Relaxed structures from a DFT study of interstitial Pd in Sc2O3 (Ia-3)

They can include metastable forms and reference structures, such as a clean host or a free molecule. Learned potentials proposed many of the starting structures, and made any amorphous part.

A periodic cell (O48PdSc32, charge +2), relaxed in r2SCAN with forces of up to 0.16 eV/Å left:
81
Lattice="0 0 -9.8336 0 9.8336 0 9.8336 0 0" pbc="T T T"
Sc 2.473 2.82 -9.83
Sc 4.922 9.828 -9.83
O 8.566 8.64 -9.062
O 3.534 1.293 -8.898
O 6.308 3.634 -8.878
O 1.419 6.21 -8.912
O 8.912 1.463 -8.577
O 0.941 3.531 -8.543
O 5.95 6.375 -8.455
O 3.988 8.42 -8.53
O 1.356 8.948 -8.489
O 6.214 0.954 -8.441
O 3.642 4.004 -8.434
O 8.521 5.995 -8.361
Sc 0.19 7.433 -7.789
Sc 4.892 2.45 -7.731
Sc 7.778 0.153 -7.462
Sc 2.825 0.02 -7.377
Sc 2.088 4.895 -7.371
Pd 7.376 7.374 -7.374
Sc 6.971 4.761 -7.288
Sc 0.024 2.466 -7.018
Sc 4.724 7.314 -6.96
O 6.229 8.752 -6.386
O 1.273 0.911 -6.315
O 8.535 3.961 -6.307
O 3.56 5.799 -6.26
O 8.8 8.375 -6.292
O 3.975 1.384 -6.207
O 5.838 3.451 -6.171
O 0.927 6.329 -6.219
O 8.443 1.28 -5.872
O 1.382 3.621 -5.85
O 3.498 8.539 -5.838
O 6.183 6.108 -5.686
Sc 4.892 0.011 -4.905
Sc 9.824 0.004 -4.901
Sc 2.442 2.094 -4.918
Sc 7.372 2.776 -4.877
Sc 4.855 4.85 -4.86
Sc 9.828 4.92 -4.919
Sc 2.425 7.003 -4.88
Sc 7.306 7.66 -4.75
O 6.298 1.264 -3.985
O 8.438 6.188 -3.953
O 1.364 8.537 -4.003
O 3.462 3.585 -3.909
O 0.912 1.368 -3.657
O 3.632 0.901 -3.556
O 8.895 3.522 -3.634
O 3.949 6.292 -3.599
O 5.818 8.458 -3.619
O 6.188 3.926 -3.482
O 1.276 5.843 -3.523
O 8.529 8.871 -3.526
Sc 4.893 2.437 -2.786
Sc 0.021 7.373 -2.807
Sc 7.034 0.031 -2.454
Sc 7.718 4.885 -2.461
Sc 2.115 9.826 -2.483
Sc 2.797 4.922 -2.434
Sc 0.024 2.479 -2.13
Sc 4.896 7.375 -2.108
O 8.563 0.989 -1.433
O 1.284 4.014 -1.358
O 6.22 5.876 -1.39
O 3.64 8.905 -1.393
O 5.854 1.393 -1.282
O 4.004 3.548 -1.258
O 8.932 6.291 -1.296
O 0.967 8.456 -1.316
O 1.454 1.33 -1.006
O 6.312 8.56 -0.963
O 8.452 3.649 -0.93
O 3.553 6.21 -0.913
Sc 7.444 7.086 -0.165
Sc 0.061 0.064 -0.056
Sc 7.378 2.138 -0.038
Sc 0.024 4.904 -0.011
Sc 4.926 4.91 -0.013
Sc 2.491 7.744 -0.037

A periodic cell (O48PdSc32, charge +2, atomic moments summing to 1.9 μB), relaxed in r2SCAN:
81
Lattice="0 0 -9.8336 0 9.8336 0 9.8336 0 0" pbc="T T T"
O 3.534 1.28 -8.908
O 6.297 3.599 -8.926
O 1.438 6.195 -8.907
O 8.448 8.542 -8.877
O 8.909 1.421 -8.554
O 0.954 3.52 -8.552
O 5.892 6.304 -8.553
O 3.977 8.428 -8.552
O 3.642 3.981 -8.453
O 1.321 8.913 -8.47
O 6.216 0.943 -8.442
O 8.559 5.877 -8.445
Sc 4.893 2.438 -7.743
Sc 0.19 7.379 -7.748
Sc 2.814 0.02 -7.385
Sc 7.751 0.173 -7.37
Sc 7.018 4.732 -7.394
Sc 2.122 4.885 -7.379
Pd 7.384 7.369 -7.382
Sc 0.042 2.466 -7.022
Sc 4.747 7.361 -7.016
O 1.294 0.923 -6.311
O 8.554 3.962 -6.323
O 3.614 5.826 -6.293
O 6.211 8.862 -6.319
O 3.983 1.384 -6.213
O 5.859 3.484 -6.21
O 0.959 6.31 -6.212
O 8.877 8.433 -6.211
O 1.402 3.624 -5.855
O 6.322 6.196 -5.887
O 3.497 8.543 -5.856
O 8.472 1.307 -5.837
Sc 0.027 0.009 -4.899
Sc 4.9 0.01 -4.908
Sc 2.465 2.102 -4.92
Sc 7.387 2.8 -4.897
Sc 0.007 4.914 -4.927
Sc 4.913 4.888 -4.908
Sc 2.454 7.008 -4.889
Sc 7.373 7.737 -4.745
O 6.313 1.28 -3.992
O 3.538 3.619 -3.989
O 8.445 6.201 -3.974
O 1.399 8.539 -3.979
O 0.945 1.383 -3.633
O 8.913 3.519 -3.637
O 3.996 6.296 -3.638
O 5.84 8.459 -3.61
O 3.635 0.931 -3.535
O 6.215 3.965 -3.533
O 1.296 5.84 -3.531
O 8.558 8.895 -3.495
Sc 4.921 2.451 -2.816
Sc 0.037 7.366 -2.812
Sc 7.024 0.027 -2.45
Sc 2.82 4.905 -2.468
Sc 7.744 4.877 -2.481
Sc 2.117 9.832 -2.462
Sc 0.014 2.453 -2.114
Sc 4.899 7.372 -2.118
O 8.554 0.939 -1.397
O 1.301 3.974 -1.395
O 6.211 5.843 -1.435
O 3.639 8.897 -1.398
O 5.857 1.386 -1.293
O 3.991 3.521 -1.297
O 8.928 6.279 -1.32
O 0.939 8.443 -1.292
O 3.536 6.2 -0.951
O 6.324 8.537 -0.956
O 1.398 1.285 -0.941
O 8.457 3.625 -0.938
Sc 7.395 7.002 -0.186
Sc 0.023 0.017 -0.022
Sc 7.382 2.105 -0.033
Sc 2.472 2.803 -0.01
Sc 0.035 4.894 -0.022
Sc 4.908 4.896 -0.033
Sc 2.482 7.73 -0.04
Sc 4.928 9.824 -0.003

A periodic cell (O48PdSc32, charge +4), relaxed in r2SCAN with forces of up to 0.11 eV/Å left:
81
Lattice="0 0 -9.8336 0 9.8336 0 9.8336 0 0" pbc="T T T"
O 3.531 1.287 -8.91
O 6.29 3.627 -8.943
O 1.43 6.193 -8.892
O 8.315 8.52 -8.752
O 8.897 1.412 -8.559
O 3.951 8.425 -8.57
O 0.955 3.517 -8.548
O 3.644 4.001 -8.468
O 6.013 6.438 -8.531
O 1.295 8.929 -8.476
O 6.198 0.97 -8.437
O 8.537 5.996 -8.31
Sc 4.878 2.454 -7.742
Sc 0.252 7.382 -7.714
Sc 2.806 0.035 -7.393
Sc 7.719 0.236 -7.368
Sc 7.049 4.67 -7.395
Sc 2.128 4.871 -7.371
Pd 7.386 7.366 -7.382
Sc 4.684 7.354 -7.05
Sc 0.059 2.447 -7.022
O 6.233 8.741 -6.453
O 1.29 0.901 -6.296
O 8.571 3.932 -6.326
O 3.641 5.808 -6.286
O 3.98 1.388 -6.215
O 5.871 3.492 -6.205
O 0.986 6.314 -6.193
O 8.756 8.299 -6.232
O 6.452 6.22 -6.009
O 1.403 3.617 -5.855
O 3.51 8.546 -5.872
O 8.478 1.278 -5.82
Sc 0.04 0.03 -4.86
Sc 4.865 0.027 -4.889
Sc 2.46 2.104 -4.925
Sc 7.395 2.792 -4.884
Sc 4.892 4.846 -4.892
Sc 0.017 4.899 -4.913
Sc 2.469 7.013 -4.875
Sc 7.372 7.701 -4.683
O 6.3 1.275 -4.015
O 3.544 3.618 -3.993
O 1.402 8.537 -3.976
O 8.439 6.182 -3.946
O 0.94 1.374 -3.631
O 8.911 3.514 -3.629
O 4.016 6.284 -3.643
O 5.824 8.464 -3.641
O 3.634 0.928 -3.543
O 6.22 3.965 -3.529
O 1.303 5.843 -3.529
O 8.56 8.881 -3.507
Sc 4.929 2.448 -2.815
Sc 0.047 7.357 -2.803
Sc 7.026 0.044 -2.468
Sc 2.814 4.91 -2.472
Sc 7.745 4.863 -2.461
Sc 2.121 9.828 -2.46
Sc 0.009 2.46 -2.117
Sc 4.888 7.382 -2.127
O 8.552 0.941 -1.4
O 1.301 3.979 -1.387
O 6.207 5.859 -1.424
O 3.633 8.896 -1.402
O 5.858 1.391 -1.301
O 3.995 3.531 -1.299
O 8.946 6.276 -1.289
O 0.92 8.455 -1.288
O 3.533 6.202 -0.956
O 6.331 8.556 -0.984
O 1.389 1.284 -0.939
O 8.47 3.63 -0.915
Sc 7.4 7.035 -0.247
Sc 4.896 4.876 -0.07
Sc 2.466 7.728 -0.056
Sc 4.917 0.006 -0.019
Sc 0.044 0.056 -0.036
Sc 7.373 2.113 -0.046
Sc 2.472 2.799 -0.008
Sc 0.072 4.88 -0.041

A periodic cell (O48PdSc32), relaxed in r2SCAN with forces of up to 0.16 eV/Å left:
81
Lattice="0 0 -9.8336 0 9.8336 0 9.8336 0 0" pbc="T T T"
Sc 7.385 6.997 -9.832
Sc 4.927 9.822 -9.823
O 6.246 3.557 -8.966
O 8.511 8.541 -8.961
O 3.52 1.28 -8.907
O 1.435 6.213 -8.935
O 8.891 1.395 -8.551
O 0.943 3.519 -8.562
O 8.52 5.707 -8.571
O 5.787 6.237 -8.541
O 4.003 8.44 -8.538
O 1.357 8.967 -8.501
O 6.21 0.911 -8.44
O 3.618 3.958 -8.449
Sc 0.194 7.449 -7.817
Sc 4.881 2.415 -7.748
Sc 2.823 0.014 -7.368
Sc 6.929 4.723 -7.448
Sc 2.111 4.909 -7.386
Sc 7.751 9.831 -7.367
Sc 9.825 2.466 -7.036
Sc 4.916 7.366 -6.998
Pd 7.886 6.866 -6.866
O 1.292 0.964 -6.317
O 8.503 3.946 -6.331
O 3.61 5.849 -6.314
O 3.955 1.402 -6.207
O 5.814 3.478 -6.211
O 0.969 6.333 -6.245
O 9.039 8.572 -6.225
O 6.207 8.961 -6.239
O 1.36 3.654 -5.865
O 3.52 8.55 -5.859
O 8.435 1.305 -5.85
O 6.18 6.224 -5.713
Sc 9.776 4.973 -4.972
Sc 0.013 0.042 -4.904
Sc 4.889 0.034 -4.908
Sc 2.435 2.136 -4.922
Sc 7.364 2.803 -4.908
Sc 4.874 4.904 -4.905
Sc 2.45 7.034 -4.923
Sc 7.303 7.817 -4.725
O 6.301 1.296 -3.958
O 3.49 3.632 -3.971
O 1.398 8.562 -3.972
O 8.416 6.245 -3.947
O 8.886 3.555 -3.655
O 0.945 1.427 -3.631
O 1.263 5.865 -3.556
O 3.954 6.315 -3.623
O 5.785 8.501 -3.56
O 3.612 0.968 -3.523
O 6.187 3.972 -3.52
O 8.537 8.936 -3.481
Sc 4.9 2.469 -2.804
Sc 0.005 7.385 -2.805
Sc 2.111 0.018 -2.469
Sc 2.779 4.921 -2.482
Sc 7.715 4.922 -2.466
Sc 7.001 0.034 -2.413
Sc 9.827 2.482 -2.135
Sc 4.904 7.369 -2.093
O 8.542 0.96 -1.403
O 1.285 3.97 -1.426
O 6.199 5.857 -1.395
O 3.634 8.907 -1.396
O 5.84 1.396 -1.28
O 3.948 3.524 -1.303
O 8.9 6.313 -1.306
O 0.956 8.448 -1.298
O 1.391 1.303 -0.967
O 8.432 3.622 -0.964
O 3.512 6.207 -0.961
O 6.309 8.537 -0.911
Sc 0.007 0.026 -0.035
Sc 7.38 2.092 -0.014
Sc 2.446 2.803 -0.017
Sc 0.01 4.903 -0.041
Sc 4.883 4.908 -0.026
Sc 2.5 7.749 -0.035

A periodic cell (O48PdSc32, charge +3, atomic moments summing to 0.9 μB), relaxed in r2SCAN with forces of up to 0.11 eV/Å left:
81
Lattice="0 0 -9.8336 0 9.8336 0 9.8336 0 0" pbc="T T T"
O 3.529 1.28 -8.912
O 6.285 3.589 -8.943
O 1.417 6.201 -8.894
O 8.348 8.511 -8.761
O 8.912 1.409 -8.553
O 5.873 6.298 -8.594
O 3.959 8.428 -8.566
O 0.942 3.529 -8.549
O 3.633 3.98 -8.461
O 1.303 8.924 -8.471
O 6.213 0.945 -8.434
O 8.514 5.97 -8.358
Sc 4.885 2.437 -7.748
Sc 0.217 7.399 -7.702
Sc 2.813 0.024 -7.386
Sc 7.018 4.696 -7.414
Sc 2.123 4.881 -7.378
Pd 7.385 7.369 -7.382
Sc 7.751 0.208 -7.35
Sc 4.719 7.34 -7.063
Sc 0.05 2.467 -7.016
O 6.255 8.768 -6.406
O 1.302 0.924 -6.302
O 8.557 3.96 -6.33
O 3.633 5.815 -6.292
O 3.994 1.375 -6.215
O 5.856 3.496 -6.211
O 0.977 6.31 -6.198
O 8.895 8.439 -6.17
O 6.422 6.227 -6.003
O 1.406 3.623 -5.853
O 3.518 8.537 -5.87
O 8.483 1.316 -5.82
Sc 0.039 0.02 -4.88
Sc 4.887 0.012 -4.899
Sc 2.47 2.099 -4.925
Sc 7.39 2.807 -4.896
Sc 0.014 4.908 -4.921
Sc 4.894 4.861 -4.899
Sc 2.463 7.014 -4.883
Sc 7.417 7.738 -4.72
O 6.311 1.275 -4.007
O 3.549 3.621 -4.002
O 8.447 6.196 -3.961
O 1.414 8.541 -3.967
O 0.959 1.392 -3.623
O 8.912 3.52 -3.632
O 4.006 6.288 -3.648
O 5.849 8.456 -3.635
O 3.646 0.921 -3.545
O 6.215 3.968 -3.537
O 1.299 5.841 -3.526
O 8.571 8.896 -3.477
Sc 4.926 2.447 -2.817
Sc 0.046 7.365 -2.798
Sc 2.121 0 -2.461
Sc 7.026 0.031 -2.457
Sc 2.816 4.905 -2.469
Sc 7.743 4.873 -2.474
Sc 0.009 2.457 -2.113
Sc 4.89 7.374 -2.132
O 6.198 5.842 -1.453
O 8.553 0.936 -1.393
O 1.29 3.984 -1.386
O 3.636 8.897 -1.402
O 5.857 1.385 -1.298
O 3.977 3.512 -1.307
O 8.92 6.282 -1.295
O 0.929 8.451 -1.282
O 3.521 6.198 -0.963
O 6.323 8.542 -0.97
O 1.386 1.284 -0.929
O 8.459 3.63 -0.923
Sc 7.352 7.001 -0.21
Sc 4.895 4.884 -0.051
Sc 0.041 0.044 -0.03
Sc 7.379 2.098 -0.035
Sc 2.467 2.805 -0.006
Sc 0.049 4.893 -0.032
Sc 2.472 7.724 -0.047
Sc 4.922 9.83 -0.009

A periodic cell (O48PdSc32, charge +1, atomic moments summing to 1 μB), relaxed in r2SCAN with forces of up to 0.13 eV/Å left:
81
Lattice="0 0 -9.8336 0 9.8336 0 9.8336 0 0" pbc="T T T"
Sc 2.425 2.82 -9.826
O 1.307 6.267 -8.972
O 3.524 1.304 -8.918
O 6.296 3.617 -8.903
O 8.406 8.562 -8.91
O 5.836 6.314 -8.559
O 3.953 8.469 -8.566
O 6.218 0.895 -8.491
O 8.89 1.413 -8.547
O 0.899 3.579 -8.544
O 8.509 5.869 -8.452
O 3.599 3.994 -8.399
O 1.263 8.915 -8.449
Sc 4.97 2.365 -7.813
Sc 9.774 7.423 -7.754
Sc 1.97 5.075 -7.483
Sc 7.717 0.013 -7.381
Sc 7.007 4.925 -7.401
Sc 2.798 9.832 -7.378
Sc 4.906 7.436 -7.069
Sc 9.811 2.468 -7.031
O 3.571 6.059 -6.417
O 1.269 0.937 -6.295
O 8.518 3.977 -6.314
O 6.211 8.924 -6.302
O 4.028 1.292 -6.244
O 5.81 3.553 -6.193
O 0.867 6.333 -6.231
O 8.877 8.465 -6.217
Pd 3.571 3.724 -6.085
O 8.418 1.302 -5.86
O 6.335 6.25 -5.882
O 1.391 3.641 -5.842
O 3.498 8.587 -5.842
Sc 2.425 7.059 -4.957
Sc 7.365 2.799 -4.911
Sc 9.798 4.932 -4.911
Sc 7.38 7.764 -4.921
Sc 4.913 9.814 -4.919
Sc 9.79 9.824 -4.919
Sc 2.378 1.939 -4.834
Sc 5.103 5.139 -4.751
O 6.287 1.299 -3.966
O 8.407 6.21 -3.983
O 1.36 8.554 -3.984
O 3.475 3.598 -3.92
O 0.87 1.356 -3.594
O 8.876 3.526 -3.632
O 3.933 6.348 -3.621
O 5.852 8.415 -3.626
O 3.601 0.911 -3.507
O 6.199 3.989 -3.496
O 1.264 5.867 -3.542
O 8.525 8.903 -3.526
Sc 4.891 2.45 -2.794
Sc 9.81 7.38 -2.817
Sc 7.005 0.003 -2.461
Sc 2.758 4.929 -2.442
Sc 7.724 4.928 -2.444
Sc 2.064 9.814 -2.434
Sc 9.806 2.465 -2.1
Sc 4.889 7.397 -2.09
O 8.523 0.944 -1.396
O 1.255 3.988 -1.392
O 6.173 5.86 -1.406
O 3.598 8.9 -1.4
O 5.834 1.4 -1.295
O 3.945 3.532 -1.27
O 8.859 6.322 -1.3
O 0.905 8.45 -1.295
O 1.371 1.3 -0.925
O 8.412 3.632 -0.949
O 3.495 6.212 -0.926
O 6.281 8.549 -0.95
Sc 9.811 0.014 -0.001
Sc 7.37 2.102 -0.021
Sc 4.896 4.928 -0.003
Sc 9.775 4.928 -0.028
Sc 7.344 7.037 -0.011
Sc 2.433 7.757 -0.015
Sc 4.893 9.832 -0.035

A periodic cell (O48PdSc32), relaxed in r2SCAN with forces of up to 0.15 eV/Å left:
81
Lattice="0 0 -9.8336 0 9.8336 0 9.8336 0 0" pbc="T T T"
Sc 4.88 0.021 -9.802
Sc 9.782 0.028 -9.813
Sc 7.389 2.085 -9.797
Sc 2.39 2.786 -9.818
Sc 9.802 4.927 -9.831
Sc 7.378 7.068 -9.832
Pd 4.376 6.498 -9.283
O 3.484 1.296 -8.871
O 1.343 6.236 -8.9
O 8.425 8.561 -8.882
O 6.388 3.622 -8.802
O 8.879 1.399 -8.518
O 0.917 3.54 -8.541
O 3.652 3.906 -8.496
O 6.185 0.945 -8.413
O 8.568 5.835 -8.43
O 3.968 8.564 -8.429
O 1.241 8.929 -8.426
O 6.15 6.599 -8.268
Sc 4.897 2.452 -7.667
Sc 9.8 7.37 -7.711
Sc 2.142 4.944 -7.425
Sc 2.771 0.029 -7.345
Sc 7.031 4.972 -7.302
Sc 7.698 9.829 -7.347
Sc 9.808 2.484 -7.014
Sc 4.916 7.444 -6.843
O 1.24 0.959 -6.294
O 8.524 3.99 -6.286
O 3.616 5.86 -6.287
O 3.943 1.405 -6.18
O 5.843 3.54 -6.175
O 0.936 6.315 -6.222
O 8.864 8.44 -6.182
O 6.2 8.956 -6.214
O 1.381 3.648 -5.879
O 8.411 1.3 -5.843
O 3.478 8.575 -5.78
O 6.28 6.216 -5.716
Sc 4.875 0.01 -4.869
Sc 9.797 0.008 -4.907
Sc 2.406 2.12 -4.921
Sc 7.352 2.81 -4.9
Sc 4.889 4.915 -4.882
Sc 9.82 4.931 -4.944
Sc 2.421 7.027 -4.907
Sc 7.349 7.752 -4.856
O 6.281 1.284 -3.964
O 3.497 3.612 -4.018
O 8.437 6.222 -3.98
O 1.351 8.55 -3.966
O 0.894 1.406 -3.622
O 8.876 3.535 -3.637
O 1.237 5.859 -3.555
O 3.939 6.299 -3.64
O 5.798 8.449 -3.58
O 3.574 0.938 -3.522
O 6.176 3.955 -3.483
O 8.506 8.918 -3.495
Sc 4.873 2.417 -2.86
Sc 9.801 7.382 -2.815
Sc 2.055 0.024 -2.459
Sc 2.69 4.878 -2.518
Sc 7.73 4.93 -2.479
Sc 6.98 0.008 -2.43
Sc 9.779 2.463 -2.105
Sc 4.826 7.362 -2.082
O 8.499 0.945 -1.368
O 3.828 3.415 -1.385
O 1.21 3.954 -1.402
O 6.191 5.82 -1.419
O 3.57 8.945 -1.357
O 5.821 1.466 -1.253
O 8.881 6.314 -1.293
O 0.842 8.493 -1.301
O 3.207 6.248 -1.137
O 1.339 1.287 -0.93
O 8.377 3.632 -0.939
O 6.285 8.574 -0.933
Sc 5.108 4.447 -0.264
Sc 2.299 7.822 -0.026

A periodic cell (O48PdSc32, charge +1, atomic moments summing to 1 μB), relaxed in r2SCAN with forces of up to 0.13 eV/Å left:
81
Lattice="0 0 -9.8336 0 9.8336 0 9.8336 0 0" pbc="T T T"
Sc 9.813 0.009 -9.832
Sc 7.339 2.108 -9.806
Sc 4.907 4.936 -9.817
Sc 9.771 4.966 -9.772
Sc 7.342 7.052 -9.811
Sc 2.436 7.738 -9.81
Sc 2.401 2.882 -9.681
O 3.496 1.315 -8.904
O 6.288 3.64 -8.886
O 1.367 6.236 -8.859
O 8.433 8.573 -8.903
O 3.97 8.452 -8.553
O 8.883 1.409 -8.546
O 0.882 3.568 -8.476
O 5.82 6.306 -8.539
O 1.271 8.918 -8.453
O 6.185 0.942 -8.443
O 3.607 4.009 -8.404
O 8.496 5.915 -8.386
Sc 4.912 2.47 -7.734
Sc 9.817 7.401 -7.711
Sc 7.715 0.006 -7.381
Sc 6.998 4.93 -7.356
Sc 2.807 9.816 -7.405
Sc 2.074 4.952 -7.336
Sc 9.798 2.464 -7.005
Sc 4.897 7.369 -7.027
O 1.272 0.925 -6.34
O 3.998 1.366 -6.261
O 8.528 3.993 -6.294
O 3.609 5.851 -6.286
O 6.217 8.854 -6.349
O 5.831 3.525 -6.194
O 0.912 6.316 -6.184
O 8.893 8.461 -6.2
O 8.423 1.296 -5.853
O 3.511 8.532 -5.878
O 1.384 3.618 -5.835
O 6.281 6.197 -5.836
Sc 2.477 2.053 -5.069
Sc 4.94 9.802 -4.96
Sc 9.806 -0.001 -4.922
Sc 7.372 2.827 -4.931
Sc 4.901 4.926 -4.906
Sc 9.827 4.913 -4.897
Sc 2.444 7.031 -4.926
Sc 7.371 7.717 -4.927
O 6.341 1.28 -3.99
O 3.525 3.589 -3.977
O 8.425 6.204 -3.971
O 1.355 8.524 -4
O 3.664 0.785 -3.637
O 0.943 1.385 -3.625
O 8.872 3.531 -3.605
O 3.957 6.331 -3.612
O 5.87 8.424 -3.637
O 6.205 3.983 -3.522
O 1.266 5.871 -3.511
O 8.537 8.902 -3.522
Sc 5.031 2.425 -2.849
Sc 9.79 7.371 -2.8
Pd 2.431 2.475 -2.473
Sc 2.109 9.699 -2.501
Sc 7.019 9.815 -2.461
Sc 7.693 4.954 -2.443
Sc 2.772 5.074 -2.4
Sc 9.678 2.511 -2.052
Sc 4.922 7.399 -2.102
O 8.507 0.95 -1.381
O 6.176 5.867 -1.383
O 3.612 8.895 -1.389
O 5.842 1.404 -1.296
O 3.931 3.548 -1.291
O 8.843 6.343 -1.265
O 0.922 8.438 -1.291
O 1.225 4.147 -1.246
O 1.359 1.345 -0.943
O 8.372 3.656 -0.914
O 3.524 6.245 -0.902
O 6.29 8.563 -0.933
Sc 4.886 0.021 -0.008

A periodic cell (O48PdSc32), relaxed in r2SCAN with forces of up to 0.24 eV/Å left:
81
Lattice="0 0 -9.8336 0 9.8336 0 9.8336 0 0" pbc="T T T"
Sc 4.888 0 -9.804
Sc 7.366 2.104 -9.783
Sc 2.475 2.819 -9.791
Sc 4.928 4.913 -9.804
Sc 9.832 4.925 -9.787
Sc 7.367 7.007 -9.82
Sc 2.448 7.728 -9.803
Sc 9.821 9.823 -9.788
O 3.541 1.3 -8.876
O 6.311 3.633 -8.856
O 1.389 6.206 -8.868
O 8.431 8.521 -8.869
O 8.892 1.387 -8.517
O 0.949 3.535 -8.523
O 5.863 6.298 -8.512
O 3.984 8.428 -8.526
O 6.199 0.93 -8.408
O 3.64 3.979 -8.41
O 8.533 5.825 -8.414
O 1.273 8.883 -8.339
Sc 4.94 2.467 -7.692
Sc 9.814 7.312 -7.731
Sc 2.879 0.005 -7.394
Sc 2.126 4.926 -7.35
Sc 7.686 9.808 -7.362
Sc 7.029 4.895 -7.327
Sc 0.004 2.482 -7.024
Sc 4.92 7.354 -6.998
O 1.404 1.046 -6.395
O 8.557 3.95 -6.272
O 3.656 5.828 -6.279
O 6.194 8.863 -6.272
O 4.035 1.379 -6.201
O 5.897 3.489 -6.162
O 0.96 6.33 -6.181
O 8.821 8.317 -6.194
O 8.517 1.214 -5.906
O 1.424 3.662 -5.856
O 3.501 8.532 -5.86
O 6.311 6.186 -5.819
Sc 0.288 9.591 -5.369
Sc 2.536 2.18 -4.928
Sc 7.443 2.727 -4.868
Sc 0.015 4.901 -4.885
Sc 4.967 4.887 -4.883
Sc 2.504 6.975 -4.884
Sc 4.899 9.821 -4.9
Sc 7.326 7.681 -4.838
O 6.306 1.254 -3.953
O 3.576 3.637 -3.953
O 8.452 6.14 -3.978
O 1.448 8.515 -3.994
O 1.16 1.669 -3.555
O 8.919 3.526 -3.577
O 4.004 6.271 -3.59
O 5.737 8.433 -3.596
O 3.662 0.933 -3.51
O 6.242 3.935 -3.498
O 1.313 5.826 -3.502
Pd 9.302 0.502 -3.329
O 8.293 8.562 -3.212
Sc 4.929 2.449 -2.786
Sc 0.021 7.334 -2.749
Sc 2.1 0.049 -2.448
Sc 2.832 4.905 -2.433
Sc 7.731 4.906 -2.444
Sc 6.869 9.791 -2.372
Sc 4.878 7.36 -2.061
Sc 0.043 2.569 -1.985
O 6.201 5.843 -1.375
O 3.601 8.909 -1.363
O 8.458 0.914 -1.254
O 3.986 3.525 -1.264
O 1.32 4.034 -1.32
O 8.906 6.284 -1.255
O 5.805 1.394 -1.236
O 0.954 8.421 -1.238
O 1.375 1.299 -0.861
O 8.444 3.636 -0.883
O 3.513 6.205 -0.897
O 6.237 8.511 -0.857

A periodic cell (O48PdSc32, charge +1, atomic moments summing to 1 μB), relaxed in r2SCAN with forces of up to 0.12 eV/Å left:
81
Lattice="0 0 -9.8336 0 9.8336 0 9.8336 0 0" pbc="T T T"
Sc 4.937 9.815 -9.829
O 3.536 1.268 -8.911
O 6.286 3.563 -8.937
O 1.417 6.207 -8.899
O 8.464 8.537 -8.873
O 0.934 3.534 -8.552
O 5.708 6.185 -8.611
O 3.979 8.431 -8.555
O 8.925 1.419 -8.548
O 3.617 3.945 -8.454
O 8.512 5.851 -8.467
O 1.329 8.917 -8.465
O 6.234 0.919 -8.437
Sc 4.9 2.419 -7.748
Sc 0.156 7.415 -7.715
Sc 2.822 0.012 -7.377
Sc 6.973 4.761 -7.419
Sc 2.114 4.893 -7.386
Pd 7.385 7.369 -7.382
Sc 7.796 0.144 -7.345
Sc 0.035 2.485 -7.016
Sc 4.78 7.324 -7.049
O 1.318 0.959 -6.309
O 8.536 3.986 -6.327
O 3.607 5.823 -6.299
O 6.257 8.887 -6.297
O 4.002 1.37 -6.212
O 5.843 3.486 -6.216
O 0.957 6.307 -6.21
O 9.061 8.552 -6.153
O 1.399 3.636 -5.853
O 6.305 6.201 -5.89
O 3.518 8.53 -5.864
O 8.483 1.343 -5.827
Sc 0.049 0.045 -4.881
Sc 2.485 2.11 -4.924
Sc 7.381 2.817 -4.908
Sc 4.917 4.902 -4.915
Sc 9.832 4.923 -4.935
Sc 2.452 7.02 -4.898
Sc 4.925 9.823 -4.918
Sc 7.431 7.77 -4.789
O 6.327 1.277 -3.99
O 3.546 3.622 -4.003
O 8.451 6.215 -3.981
O 1.428 8.556 -3.951
O 0.995 1.432 -3.605
O 8.91 3.526 -3.638
O 3.985 6.299 -3.647
O 5.868 8.441 -3.614
O 3.655 0.922 -3.539
O 6.213 3.968 -3.535
O 1.289 5.847 -3.532
O 8.573 8.909 -3.478
Sc 4.923 2.442 -2.823
Sc 0.039 7.378 -2.802
Sc 2.136 0.012 -2.451
Sc 2.802 4.892 -2.479
Sc 7.742 4.89 -2.485
Sc 7.026 0.014 -2.446
Sc 0.011 2.462 -2.107
Sc 4.897 7.36 -2.128
O 6.196 5.829 -1.452
O 8.556 0.936 -1.395
O 1.28 3.982 -1.392
O 3.647 8.89 -1.397
O 5.86 1.379 -1.292
O 3.941 3.472 -1.325
O 8.901 6.297 -1.316
O 0.951 8.44 -1.284
O 3.507 6.183 -0.979
O 1.389 1.282 -0.928
O 8.442 3.628 -0.941
O 6.319 8.523 -0.949
Sc 7.338 6.969 -0.142
Sc 0.019 0.004 -0.015
Sc 7.388 2.088 -0.022
Sc 2.452 2.794 -0.006
Sc 0.011 4.915 -0.012
Sc 4.886 4.859 -0.05
Sc 2.483 7.718 -0.032
